Ag2SnSiS4 (Pmn2_1, orthorhombic); r²SCAN; E(VB) − E(VB−1) 0.00 eV
KTlHgF6 (P312, trigonal); r²SCAN; conduction-band effective mass parallel to the ab plane 0.63 mₑ; effective mass of electrons along the crystallographic c axis 0.94 mₑ
RbNaReH9 (Pnma, orthorhombic); r²SCAN; Vzz at the Rb nucleus 2.02 ×10²¹ V/m²; ηQ(Rb) 0.51; abs(CQ) for Rb 6.53 MHz; max. NQR freq. (Rb) 3.40 MHz; Vzz at the Na nucleus -0.142 ×10²¹ V/m²; ηQ(Na) 0.77
K4NaZn3F12 (Im-3m, cubic); r²SCAN; density of states at the Fermi level 0.31 per eV per atom
BaAgFeF7 (Cc, monoclinic); r2SCAN+U; Vzz at the Ag nucleus -17.0 ×10²¹ V/m²; ηQ(Ag) 0.08; Vzz at the Ba nucleus -11.5 ×10²¹ V/m²; ηQ(Ba) 0.40; abs(CQ) for Ba 65.5 MHz; max. NQR freq. (Ba) 33.6 MHz
YbMn2Si2 (I4/mmm, tetragonal); r²SCAN; modulus of rigidity (G) 62.4 GPa; Young's modulus 148 GPa; Poisson's ratio 0.19; density ρ 6.74 g/cm³; modulus of hydrostatic compression 78.4 GPa; A^U 0.07
C13H14FNO6 (P-1, triclinic); r2SCAN + SOC; spin splitting ΔEVB 0.00 meV; valence-band spin-splitting coefficient α 0.00 eV Å; conduction-electron spin splitting 0.00 meV; SOC-induced spin-splitting parameter α (conduction band) 0.00 eV Å
CaBi2O5 (Cmcm, orthorhombic); r²SCAN; density of states at the Fermi level 0.26 per eV per atom
NbO(PO4) (P4/n); r²SCAN; atomic volume 12.1 A^3/atom; vs experiment: volume 11.97 Å³/atom (diffraction)
Na2ZrMo3O12 (C2/c, monoclinic); r²SCAN; linear pressure coefficient of Eg -32.5 meV/GPa; calculated slope of Eg versus the natural logarithm of volume 1.74 eV; modulus of hydrostatic compression 53.4 GPa
LaBiAl2O6 (Imm2); r²SCAN; calculated direct band gap 4.03 eV; bandgap calculated with spin–orbit coupling (SOC) 3.43 eV
PdPtZnIn (F-43m, cubic); r²SCAN; volume-normalized absorption cross section of a small nanosphere in water (400–700 nm) 35 μm²/μm³; volume-normalized absorption cross section of a small nanosphere in water (700–1350 nm) 2.1 μm²/μm³